Simulation summary

* orthorhombic W3Te2Se4 in Cmcm: r²SCAN+rVV10 volume 22 Å³ per atom
* 2H-WSeS: r²SCANh calculated band gap 1.7 eV; vs experiment: WSeS (P3m1): optical gap 1.89 eV (film, 1 layer, 4 K, reflectance contrast and photoluminescence)
* orthorhombic V2O3 in Cmc2_1: r²SCAN+U calculated band gap 0.7 eV; vs experiment: V2O3 (phase not stated): band gap 0.66 eV (70 K)
* hexagonal BP in P6_3/mmc: r2SCAN meta-GGA volume 19 Å³ per atom; vs experiment: BP (F-43m): volume 11.68 Å³/atom (diffraction)
* tetragonal EuPt2H6 in P4/mmm: r2SCAN meta-GGA density 9.57 g/cm³, cohesive energy 3.44 eV/atom, states at Fermi level 0.27 per eV per atom
* monoclinic CsCr5Se8 in C2/m: r2SCAN meta-GGA (remark: the magnetic order is undecided) lead of parallel spins over the best other order 3 meV per magnetic atom
* orthorhombic Na2ZnGe in Cmcm: r2SCAN meta-GGA formation energy -0.2 eV per atom
* monoclinic NaVP2S6 in P2/c, transition: Néel: r²SCAN fit to orders Curie-Weiss temperature by the fit to orders -356 K
* Yb2Pb in P63/mmc: r2SCAN meta-GGA bulk modulus 41 GPa
* Rb2Cr3Te2S2 in Fmm2: r²SCAN+rVV10 formation energy -0.8 eV per atom
* Fr3FeCl5 in Cmcm: r²SCAN+U+rVV10 density 5.17 g/cm³, energy above competing phases 47 meV/atom
* rhombohedral LuSc3O6 in R3: r2SCAN meta-GGA density 5.56 g/cm³, energy above competing phases 43 meV/atom, cohesive energy 7.16 eV/atom